Simulation summary

DFT-PBE gives Li2WO4-IV in C2/c an E_form of -2.25 eV/atom. Experimentally, Li2WO4 (R-3) has a formation enthalpy of -1603 kJ/mol, or -2.373 eV/atom.
DFT-PBE predicts that hexagonal B2MgNi3 in P6222, hexagonal has a crystallographic density Dx of 6.10 g/cm3, an energy above the convex hull of competing phases of -102 meV atom⁻¹, a cohesive energy of 5.10 eV/atom and a density of states at the Fermi level of 0.26 per eV per atom.
DFT-r2SCAN gives orthorhombic La2Pd3Si5 in Ibam, orthorhombic a magnetic moment of 0.00 μB/atom.
DFT-r2SCAN predicts that hexagonal K2Pt in P63/mmc, hexagonal has a magnetic moment of 0.00 μB/atom.
HSEsol predicts that KNa2Bi in Fm-3m has a theoretical electronic band gap of 0.51 eV.
DFT-r2SCAN gives quaternary Heusler AlCoMnNi a cell volume per atom of 11.8 A^3/atom.
DFT-r2SCAN predicts that orthorhombic Pt2SiY in Pnma, orthorhombic has a crystallographic density Dx of 12.07 g/cm3, an energy above the convex hull of competing phases of -3 meV atom⁻¹, a cohesive energy of 6.28 eV/atom and a density of states at the Fermi level of 0.37 per eV per atom.
r²SCAN+rVV10 gives LaPO4 in P6222 a magnetic moment of 0.00 μB/atom.
a test of r²SCAN+U's magnetic order (no splitting calculated) predicts that monoclinic MnSeO3 (manganese(II) selenite) in Cc, monoclinic has an average altermagnetic spin splitting (HSE06) of 0.000 eV.
DFT-r2SCAN gives CaLaCuS3 in Pmmn a magnetic moment of 0.00 μB/atom.
DFT-r2SCAN gives TiCu2 in Cmcm (element: H) an average H binding energy at interstitial sites of 0.19 eV/atom, a relative volume change on filling with hydrogen of 4.7 %, a number of H atoms inserted per formula unit of 1, a ΔE vs. competing phases (H-filled host) of 116 meV atom⁻¹ and a hydrogen-induced volume expansion per H atom of 1.9 Å3.
r²SCAN+U+rVV10 gives orthorhombic BrCoI in I212121, orthorhombic a theoretical electronic band gap of 2.44 eV.
DFT-HSE06 predicts that rhombohedral CaMnN2 in R-3m, rhombohedral has a theoretical electronic band gap of 1.81 eV.
DFT-r2SCAN predicts that rhombohedral AlMgO4Sc in R3m, rhombohedral has a crystallographic density Dx of 3.54 g/cm3, an energy above the convex hull of competing phases of 54 meV atom⁻¹ and a cohesive energy of 6.33 eV/atom.
DFT-r2SCAN predicts that tetragonal Li2MnOS in P4/mmm, tetragonal has a cell volume per atom of 12.1 A^3/atom.
DFT-r2SCAN predicts that B1 beryllium monoxide has a cell volume per atom of 5.9 A^3/atom. Experimentally, BeO (P63mc) has a volume of 6.90 Å³/atom (diffraction).
DFT-HSE06 gives rhombohedral O6Pb2TeZn in R3, rhombohedral an E_form of -1.12 eV/atom.
r²SCAN+rVV10 predicts that KMgInSb2 in I-4m2 has a cell volume per atom of 31.9 A^3/atom.
DFT-r2SCAN gives monoclinic Mg2O6RuSc in Pc, monoclinic a lowest energy among non-FM spin configurations, referenced to FM of -16 meV per magnetic atom.
r²SCAN+rVV10 gives cubic CdI6Rb4 in Im-3m, cubic an E_form of -1.39 eV/atom.
DFT-PBE gives EuNiO3 in Pnma a modulus of rigidity (G) of 55 GPa and a Young modulus of 147 GPa.
DFT-HSE06 gives tetragonal ordered MgTe0.25Se0.5S0.25 in I-42m, tetragonal a theoretical electronic band gap of 3.41 eV.
r²SCAN+rVV10 predicts that cubic Cl6CoLiTl2 in Fm-3m, cubic has a crystallographic density Dx of 5.17 g/cm3, an energy above the convex hull of competing phases of 42 meV atom⁻¹ and a cohesive energy of 3.20 eV/atom.
r²SCAN+U predicts that hexagonal Br9Cs3V2 in P63/mmc, hexagonal has a theoretical electronic band gap of 1.12 eV.
DFT-r2SCAN predicts that monoclinic Mg2Ru5SbSn2 in C2/m, monoclinic has a crystallographic density Dx of 9.67 g/cm3, an energy above the convex hull of competing phases of 32 meV atom⁻¹, a cohesive energy of 4.57 eV/atom and a density of states at the Fermi level of 0.52 per eV per atom.
DFT-r2SCAN predicts that hexagonal CaGeSi3 in P63mc, hexagonal has a magnetic moment of 0.00 μB/atom.
r²SCAN+U+rVV10 gives trigonal Br5Mn4N in P-3m1, trigonal (remark: the magnetic order is undecided) a maximum local magnetic moment of 4.55 μB, a μ_0M_s of 0.00 T and an absolute DOS spin polarization at EF of 0.0 %.
r²SCAN+U predicts that orthorhombic LaO6SrTi2 in Imm2, orthorhombic has a crystallographic density Dx of 5.72 g/cm3, an energy above the convex hull of competing phases of 10 meV atom⁻¹ and a density of states at the Fermi level of 0.20 per eV per atom.
r²SCAN+rVV10 gives AlGeSe in P-3m1 an E_form of -0.58 eV/atom.
r²SCAN+rVV10 predicts that MgHSCl in P63mc has a crystallographic density Dx of 2.08 g/cm3 and a cohesive energy of 3.43 eV/atom.
DFT-r2SCAN predicts that LiYbSn in P-6m2 (no spin) has a bulk modulus of 41 GPa.
DFT-PBE gives orthorhombic Te (tellurium) in F222, orthorhombic a cell volume per atom of 33.2 A^3/atom. In the lab, Te (P3121) shows a volume of 34.00 Å³/atom (diffraction).